{"compound": "TlSb2O6", "space_group": "P-31m", "method": "r2SCAN", "atomic volume [A^3/atom]": 14.8}
{"compound": "KNaO", "space_group": "P-1, No. 2", "method": "r2SCAN", "atomic volume [A^3/atom]": 18.2}
{"compound": "NiMnF6", "space_group": "R-3", "method": "HSE06", "atomic volume [A^3/atom]": 12.2}
{"compound": "LiFeO2", "space_group": "Pna21", "method": "r2SCAN", "atomic volume [A^3/atom]": 10.9}
{"compound": "D019 V3Sn", "space_group": "P63/mmc, No. 194", "method": "PBE", "atomic volume [A^3/atom]": 15.6, "observed": "volume 15.99 Å³/atom (diffraction)"}
{"compound": "MnFeScO4", "space_group": "Imma, No. 74", "method": "HSE06", "atomic volume [A^3/atom]": 11.6}
{"compound": "Be2Al2Se5", "space_group": "P21, No. 4", "method": "r2SCAN+rVV10", "atomic volume [A^3/atom]": 21.2}
{"compound": "Mn2FeCo3Sb3", "space_group": "Imm2", "method": "r2SCAN", "atomic volume [A^3/atom]": 16.2}
{"compound": "BaFeAlSe4", "space_group": "P1, No. 1", "method": "r2SCAN+rVV10", "atomic volume [A^3/atom]": 28.1}
{"compound": "Cs2CoO3", "space_group": "P21/m, No. 11", "method": "r2SCAN+U", "atomic volume [A^3/atom]": 24.0}
{"compound": "BaSn3", "space_group": "P63/mmc", "method": "r2SCAN", "atomic volume [A^3/atom]": 32.3, "observed": "volume 30.93 Å³/atom (120 K, diffraction)"}
{"compound": "Sc2BPS6", "space_group": "R3, No. 146", "method": "r2SCAN+rVV10", "atomic volume [A^3/atom]": 20.0}
{"compound": "Ta2S", "space_group": "P4/nmm, No. 129", "method": "r2SCAN+rVV10", "atomic volume [A^3/atom]": 16.9, "observed": "Ta2S (Pbcm): volume 17.35 Å³/atom (diffraction)"}
{"compound": "Mg4Rh7P6", "space_group": "Im-3m, No. 229", "method": "r2SCAN", "atomic volume [A^3/atom]": 14.2, "observed": "volume 14.18 Å³/atom (diffraction)"}
{"compound": "BaZnO2", "space_group": "P3121", "method": "r2SCAN", "atomic volume [A^3/atom]": 16.8, "observed": "volume 17.00 Å³/atom (diffraction)"}
{"compound": "PbBe(OH)4", "space_group": "C2, No. 5", "method": "r2SCAN+rVV10", "atomic volume [A^3/atom]": 8.8}